Simulation summary

Within HISS, BeZn₈Te₉ in Cm (dopant pair: middle) is found to have a computed width of the largest electronic gap close to EF of 2.779 eV and a computed E_LUMO − E_HOMO of 2.779 eV.
Within PBEsol, the (112̄0) Sc₂Pd₃Sn₂ surface in R3m (9.1 Å slab) is found to have a surface energy per unit area of 1.3 J/m².
The (100) surface of MgLaIrGe2 in I-4m2 (12.5 Å film) was studied in optB86b-vdW (remark: doubtful: it includes the strain energy of another functional's geometry), where its surface energy per unit area equals 1.4 J/m².
A neutral oxygen vacancy in SrCuTeO₆ in P312 (27-atom cell, chemical potentials of the pure elements) was studied in r²SCAN (remark: doubtful: the cells may differ in a second way, such as a distortion that only some of them made, so their differences needn't come from the stated change), where its E_form equals 0.1 eV.
The (101) surface of Ruddlesden-Popper Sr3Fe2O6 in I4/mmm (3.7 Å film) was studied in r²SCAN (remark: not the ground state), where its avg. NN distance rNN equals 2.060 Å, its extent of the slab's atomic coordinates along the surface normal equals 3.224 Å and its shortest nearest-neighbor distance equals 1.862 Å.
Within HSE06, YbB₁₂ (ytterbium dodecaboride) in Fm3̄m (remark: 4f levels left out) is found to have a computed band-gap energy of 0.2 eV. As measured, YbB12 (Fm-3m) has a band gap of 0.01 eV (electrical resistivity).
A neutral Li-on-Cu antisite in Li5CuO4 in C2/m (40-atom cell, from the pure elements) was studied in r2SCAN+rVV10, where its E_form equals 1.2 eV.
A phosphorus-for-tellurium substitution (site 2 of 2) in RbTe in P6̄2m (1-in-18 replacement) was studied in r²SCAN (remark: doubtful: the cells may differ in a second way, such as a distortion that only some of them made, so their differences needn't come from the stated change), where its substitutional energy equals 2.1 eV.
Within HSE06, the (10-11) surface of BaGa3 in P63/mmc (10.9 Å film) (remark: doubtful: it includes the strain energy of another functional's geometry) is found to have a surface energy per unit area of 0.5 J/m².
LiAgAl₂S₄ in I4̄ was studied in r²SCAN, where its harmonic mean of the directional hole effective masses equals 1.593 m_e, its G_Hill equals 23.39 GPa, its polycrystalline Young's modulus (Hill) equals 61.87 GPa, its elastic tensor component C11 equals 80.01 GPa, its elastic tensor component C12 equals 43.34 GPa and its elastic tensor component C13 equals 50.37 GPa.
ScCuB in Cmcm was studied in PET-MAD-S 1.6 (machine-learned potential), where its min. optical phonon freq. at Γ (imag. as negative) equals 134.9 1/cm.
Cs₂MgFeC₆N₆ in Fm3̄m was studied in r2SCAN+rVV10, where its computed width of the largest electronic gap close to EF equals 4.612 eV and its computed E_LUMO − E_HOMO equals 4.612 eV.
the (100) ordered GaP₀.₂As₀.₄Sb₀.₄ surface in I4̄m2 (6.2 Å slab) was studied in r2SCAN+SOC (remark: doubtful: it includes the strain energy of another functional's geometry), where its surface energy per unit area equals 0.7 J/m².
Within r²SCAN, YbRh2Si2 in I4/mmm (remark: doubtful) is found to have a unit-cell edge length c of 9.939 Å. Experimentally, it has a = 4.011, c = 9.861 Å (X-ray powder diffraction).
Within PBEsol, a neutral Hg vacancy (next to 4 Te) in Hg5SSeTe3 in Cm (30-atom cell, from the pure elements) is found to have an E_form of 1.3 eV.
Within rev-vdW-DF2, AgSO₃ (silver dithionate) in C2/m is found to have a cell volume per atom of 16 Å³/atom.
Within HSE06, the (100) Ni₂HfGe₂ surface in I4/mmm (3.8 Å slab) is found to have a work function φ of 4.5 eV.
Within optB88-vdW, Co₂AgCu₂Al₅ in Cm is found to have a density of states within about 0.2 eV of the Fermi energy of 0.396 states/eV per atom.
Within v2-sregTM, a lead-for-platinum substitution in 1T-platinum diselenide (1-in-9 replacement) is found to have a density of states within about 0.4 eV of the Fermi energy of 0.146 states/eV per atom.
Within LDA, a neutral aluminum vacancy (site 1 of 4) in ordered Sr₀.₇₅Ca₀.₂₅Al₂ in P3m1 (36-atom cell, chemical potentials of the pure elements) (remark: doubtful: it includes the strain energy of another functional's geometry) is found to have an E_form of 1.4 eV.
Within BEEF-vdW, the (101) MnFe₂F₈ surface in I4̄2m (8.7 Å slab) (remark: not the ground state) is found to have a density of states within about 0.2 eV of the Fermi energy of 0.397 states/eV per atom, a near-EF spin polarization of -12.65 % and a highest spin moment of any atom of 4.544 μB.
the (100) KAg₂PSe₄ surface in I4̄2m (10.3 Å slab) was studied in HSE06, where its computed band-gap energy equals 2.0 eV.
the (112̄0) Pt₂PdNi₃ surface in P3m1 (4.0 Å slab) was studied in PET-OMat-S (machine-learned potential), where its surface energy per unit area equals 2.0 J/m².
A (010) slab of BaIr₂Sn₂ (about 12 Å thick, orientation given in the ordered crystal's axes, with lead in place of the outermost tin) was studied in PBEsol, where its avg. NN distance rNN equals 2.773 Å, its thickness d from the bottommost to the topmost atom equals 10.32 Å and its dNN between a substituted site and the rest of the film equals 2.751 Å.